First-principles data

## AsBa$_2$O$_6$Ta (Fm$\bar{3}$m, no. 225)
r²SCAN results
E$_{form}$: -2.67 eV/atom

## γ-GaSe, -1% [1$\bar{1}$00] uniaxial strain
rVV10 results
remark: without LO-TO splitting
highest optical phonon frequency at Γ: 288 cm⁻¹
experiment: unstrained GaSe (γ, R3m): highest zone-centre phonon 307.4 cm⁻¹ (single crystal, 298 K, A1 mode, Raman scattering)

## Cd$_5$S$_3$SeTe$_2$Zn (Cm, no. 8)
HISS+SOC results
computed minimum direct energy gap: 1.576 eV

## NiAg3 (C2/m)
LDA results
DOS near E$_F$ (about ±0.4 eV): 0.709 states/eV per atom
max. atomic spin moment m$_s$: 0.000 μB

## AgCl$_6$I (Fm$\bar{3}$m, no. 225)
r²SCAN results
remark: doubtful: the gap is so narrow that the bands may be inverted
electron effective mass m*: 0.32 m_0

## PbO (P63/mmc)
PET-OMat-S (machine-learned potential) results
atomic volume: 18.0 Å³ per atom
experiment: PbO (P4/nmm): volume 19.64 Å³/atom (diffraction)

## fluorite-type CoSi$_2$ (Fm$\bar{3}$m, no. 225), -2% [111] uniaxial strain
HSE06 results
DOS near E$_F$ (about ±0.2 eV): 0.260 states/eV per atom
average Fermi velocity: 9.660 10⁵ m/s
energy difference ΔE with respect to the unstrained lattice: 4.168 meV/atom
uniaxial tensile stress (negative in compression): -5.518 GPa

## In₂AlGaTe₄ (P1)
WC results
remark: doubtful: it includes the strain energy of another functional's geometry
E$_{form}$: -0.28 eV/atom

## HfTiAu2 (P4mm)
r²SCAN results
remark: without LO-TO splitting
highest optical phonon frequency at Γ: 253 cm⁻¹

## AlGa$_2$InP$_4$ (R3m, no. 160)
SevenNet-0 (machine-learned potential) results
E$_{form}$: -0.41 eV/atom

## SrBaMgPAs (Cmc21)
r²SCAN results
electron effective mass m*: 0.48 m_0

## BaSb$_2$Te$_4$ (R$\bar{3}$m, no. 166)
SCAN results
computed energy gap: 0.36 eV

## YAgOS (R-3m)
GAM results
E$_{form}$: -1.64 eV/atom

## CuIr$_2$W (I4/mmm, no. 139)
BLYP results
E$_{form}$: -0.19 eV/atom

## Au2HgSnSSe3 (Cm)
r²SCAN results
remark: doubtful
average electronic part of the relative permittivity: 9.519
n$_{avg}$ (long-wavelength limit, mean over directions): 3.085

## EuNi3 (R-3m)
GGA-PBEsol results
calculated density: 8.329 g/cc
average nearest-neighbor distance: 2.427 Å
a: 4.003 Å
c: 14.14 Å
avg. NN distance at the Eu site (2 neighbors): 2.700 Å